formula, space group, functional, result, measured
antimony arsenide, #160, LDA, ρ_calc 6.626 g/cm3; mean nearest-neighbour distance 2.726 Å; mean Sb–neighbor distance (6 nearest neighbors) 2.924 Å; mean As–neighbor distance (6 nearest neighbors) 2.924 Å, "SbAs (allemontite, R-3m): density 6 g/cm³"
Co4HfZrSi4, Cmmm, PBEsol, ρ_calc 7.856 g/cm3; mean nearest-neighbour distance 2.346 Å; a 5.228 Å; length of lattice vector b 9.558 Å; cell parameter along the c axis 5.227 Å; mean Hf–neighbor distance (16 nearest neighbors) 2.941 Å, -
Cd₃HgTe₂S₂, #8, PBEsol, ρ_calc 6.054 g/cm3; mean nearest-neighbour distance 2.611 Å; a 16.12 Å; length of lattice vector b 4.381 Å; cell parameter along the c axis 7.519 Å; β (conventional cell) 117.7 degrees, -
SnGeSb₄Te₄S₄, #8, rev-vdW-DF2, ρ_calc 5.505 g/cm3; mean nearest-neighbour distance 2.711 Å; a 27.59 Å; length of lattice vector b 4.130 Å; cell parameter along the c axis 6.973 Å; β (conventional cell) 90.97 degrees, -
Al5InN6, C2/m, r²SCAN, ρ_calc 5.098 g/cm3; mean nearest-neighbour distance 2.012 Å; a 9.274 Å; length of lattice vector b 4.194 Å; cell parameter along the c axis 5.883 Å; β (conventional cell) 108.2 degrees, -
CdPbSe₂, #123, PBE, ρ_calc 7.355 g/cm3; mean nearest-neighbour distance 2.994 Å; mean Pb–neighbor distance (6 nearest neighbors) 2.998 Å; mean Cd–neighbor distance (6 nearest neighbors) 2.998 Å, -
LuSc₅Ta₂O₁₄, #5, PBEsol, ρ_calc 6.402 g/cm3; mean nearest-neighbour distance 2.020 Å; a 10.01 Å; length of lattice vector b 7.140 Å; cell parameter along the c axis 7.155 Å; β (conventional cell) 90.52 degrees, -
LiSr₄GaAs₄, #8, PBE, ρ_calc 4.276 g/cm3; mean nearest-neighbour distance 2.771 Å; a 16.66 Å; length of lattice vector b 4.398 Å; cell parameter along the c axis 7.704 Å; β (conventional cell) 90.42 degrees, -
MnCoFeNi₅, #123, PBE, ρ_calc 8.561 g/cm3; mean nearest-neighbour distance 2.493 Å; a 3.550 Å; cell parameter along the c axis 7.129 Å; mean Ni–neighbor distance (12 nearest neighbors) 2.510 Å; mean Fe–neighbor distance (12 nearest neighbors) 2.533 Å, -
Si₃GeC₂, #6, PBE, ρ_calc 3.623 g/cm3; mean nearest-neighbour distance 2.020 Å; a 5.932 Å; length of lattice vector b 3.329 Å; cell parameter along the c axis 8.398 Å; β (conventional cell) 91.07 degrees, -
Ag4Pb2HfSnSe8, C2, PBE, ρ_calc 5.926 g/cm3; mean nearest-neighbour distance 2.647 Å; a 8.822 Å; length of lattice vector b 12.78 Å; cell parameter along the c axis 8.823 Å; β (conventional cell) 90.02 degrees, -
Li₄Zn₄AsP₃, #215, PBE, ρ_calc 3.881 g/cm3; mean nearest-neighbour distance 2.506 Å; a 5.805 Å; mean P–neighbor distance (8 nearest neighbors) 2.503 Å; mean As–neighbor distance (8 nearest neighbors) 2.546 Å, -
EuAg₅, #191, PBEsol, ρ_calc 9.422 g/cm3; mean nearest-neighbour distance 2.849 Å; a 5.535 Å; cell parameter along the c axis 4.593 Å; mean Ag–neighbor distance (6 nearest neighbors) 2.785 Å, "a = 5.62, c = 4.644 Å (diffraction)"
InGaAl₂Se₂S₄, #6, PBEsol, ρ_calc 3.635 g/cm3; mean nearest-neighbour distance 2.342 Å; a 5.838 Å; length of lattice vector b 3.698 Å; cell parameter along the c axis 11.10 Å; β (conventional cell) 90.44 degrees, -
HfTa₃O₈, #139, PBEsol, ρ_calc 11.47 g/cm3; mean nearest-neighbour distance 2.146 Å; a 4.977 Å; cell parameter along the c axis 9.926 Å; mean Ta–neighbor distance (4 nearest neighbors) 2.146 Å, -
Ti3Co3Si2Ge, P-6, PBE, ρ_calc 6.269 g/cm3; mean nearest-neighbour distance 2.421 Å; a 6.094 Å; cell parameter along the c axis 3.699 Å; mean Ge–neighbor distance (9 nearest neighbors) 2.543 Å; mean Si–neighbor distance (9 nearest neighbors) 2.466 Å, -
Al2In2GaAs2Sb3, Pm, r²SCAN, ρ_calc 5.010 g/cm3; mean nearest-neighbour distance 2.601 Å; a 7.501 Å; length of lattice vector b 4.342 Å; cell parameter along the c axis 17.85 Å; β (conventional cell) 98.04 degrees, -
HfSc₃N₄, #221, PBE, ρ_calc 6.676 g/cm3; mean nearest-neighbour distance 2.256 Å; a 4.512 Å; mean Hf–neighbor distance (6 nearest neighbors) 2.256 Å; mean Sc–neighbor distance (6 nearest neighbors) 2.256 Å, -
PdCuSiGe₃, #160, PBE, ρ_calc 6.571 g/cm3; mean nearest-neighbour distance 2.510 Å; a 4.263 Å; cell parameter along the c axis 20.04 Å; mean Si–neighbor distance (4 nearest neighbors) 2.552 Å; mean Ge–neighbor distance (4 nearest neighbors) 2.585 Å, -
Ca₂LiAl₃, #12, PBEsol, ρ_calc 2.171 g/cm3; mean nearest-neighbour distance 2.982 Å; mean Al–neighbor distance (6 nearest neighbors) 2.831 Å; mean Li–neighbor distance (6 nearest neighbors) 2.835 Å, -
Mg3Sn, Cmmm, PBE, ρ_calc 3.417 g/cm3; mean nearest-neighbour distance 3.170 Å; a 6.341 Å; length of lattice vector b 8.862 Å; cell parameter along the c axis 3.315 Å; mean Mg–neighbor distance (12 nearest neighbors) 3.207 Å, -
Hf₂ZrSi₃O₁₂, #1, PBEsol, ρ_calc 4.303 g/cm3; mean nearest-neighbour distance 1.714 Å; a 5.585 Å; length of lattice vector b 5.858 Å; cell parameter along the c axis 8.698 Å; mean Hf–neighbor distance (4 nearest neighbors) 1.957 Å, -
lithium selenate, #14, r²SCAN, ρ_calc 2.909 g/cm3; mean nearest-neighbour distance 1.721 Å; a 8.671 Å; length of lattice vector b 5.137 Å; cell parameter along the c axis 8.449 Å; β (conventional cell) 107.9 degrees, -
W₂Ta₂S₃Te₅, #156, rVV10, ρ_calc 8.422 g/cm3; mean nearest-neighbour distance 2.670 Å; a 3.500 Å; cell parameter along the c axis 27.20 Å; mean Te–neighbor distance (3 nearest neighbors) 2.790 Å, -
CdZnMoWO₈, #3, PBEsol, ρ_calc 6.922 g/cm3; mean nearest-neighbour distance 1.885 Å; a 4.840 Å; length of lattice vector b 5.825 Å; cell parameter along the c axis 4.983 Å; β (conventional cell) 90.75 degrees, -
In₃AlGa₂S₃Se₃, #8, PBE+D3(BJ), ρ_calc 4.634 g/cm3; mean nearest-neighbour distance 2.490 Å; a 6.588 Å; length of lattice vector b 11.41 Å; cell parameter along the c axis 16.09 Å; β (conventional cell) 90.00 degrees, -
In₂GaAlAs₂P₂, #25, PBE, ρ_calc 4.482 g/cm3; mean nearest-neighbour distance 2.479 Å; a 4.111 Å; length of lattice vector b 8.277 Å; cell parameter along the c axis 5.859 Å; mean As–neighbor distance (4 nearest neighbors) 2.562 Å, -
Ga₄Al₄P₃N₅, #121, LDA, ρ_calc 4.210 g/cm3; mean nearest-neighbour distance 2.016 Å; a 4.812 Å; cell parameter along the c axis 18.73 Å; mean P–neighbor distance (4 nearest neighbors) 2.251 Å; mean N–neighbor distance (4 nearest neighbors) 1.970 Å, -
AlIn₅WO₁₂, #1, PBE, ρ_calc 6.933 g/cm3; mean nearest-neighbour distance 1.992 Å; a 6.065 Å; length of lattice vector b 6.360 Å; cell parameter along the c axis 6.370 Å; mean In–neighbor distance (6 nearest neighbors) 2.225 Å, -
CdHg₃Te₄, #221, LDA, ρ_calc 9.624 g/cm3; mean nearest-neighbour distance 2.978 Å; a 5.956 Å; mean Cd–neighbor distance (6 nearest neighbors) 2.978 Å; mean Hg–neighbor distance (6 nearest neighbors) 2.978 Å, -
PbB₂C₂, #140, PBE, ρ_calc 6.723 g/cm3; mean nearest-neighbour distance 1.827 Å; a 5.387 Å; cell parameter along the c axis 8.606 Å; mean Pb–neighbor distance (16 nearest neighbors) 2.976 Å, -
wurtzite-derived zinc silicon nitride, -, PBE, ρ_calc 4.780 g/cm3; mean nearest-neighbour distance 1.827 Å; a 5.281 Å; length of lattice vector b 6.305 Å; cell parameter along the c axis 5.070 Å; mean Zn–neighbor distance (4 nearest neighbors) 2.064 Å, "a = 5.246, b = 6.28, c = 5.022 Å (powder XRD, on the paper's own axes)"